DFT results

Q: What does DFT-PBEsol give for TiCu7 [P-6m2]?
A: The volume is 12.0 Å³ per atom.

Task: estimate the MS0 result for hexagonal tantalum(III) nitride (TaN) [P63/mmc, #194] (under 1.5 GPa).
Answer: density of states within about 0.2 eV of the Fermi level 0.240 states/eV per atom and mean Fermi velocity 5.045 10⁵ m/s

Q: What does TASK give for orthorhombic CIN [Pmmn, #59] (under 1.5 GPa)?
A: The electron effective mass is 1.03 electron masses.

Task: estimate the DFT (r2SCAN) result for rhombohedral rubidium dibromoiodate (RbIBr2) [R-3m, #166] ([0001] axis strained by +2.4%, remaining dimensions unchanged).
Answer: computed band gap 2.19 eV

Task: estimate the PET-MAD-S 1.6 (machine-learned potential) result for rocksalt caesium fluoride [Fm-3m, #225].
Answer: volume 27.2 Å³ per atom
Experiment gives it a volume of 27.11 Å³/atom (diffraction).

Task: estimate the DFT (r2SCAN) result for rhombohedral Bi3SbTe6 [R-3m, #166] (R-3m site ordering, fraction of unlike pairs = 17%).
Answer: computed band gap 0.52 eV

Q: What does hybrid DFT (HSE06) give for monoclinic Ga5Sb3As2 [C2, #5]?
A: The computed smallest direct gap is 0.887 eV and the median energy of the optical transitions is 3.932 eV.

Task: estimate the DFT (LDA) result for trigonal RbMgCrCl6 [P312, #149] (moments aligned ferromagnetically).
Answer: magnetic moment 0.33 μB per atom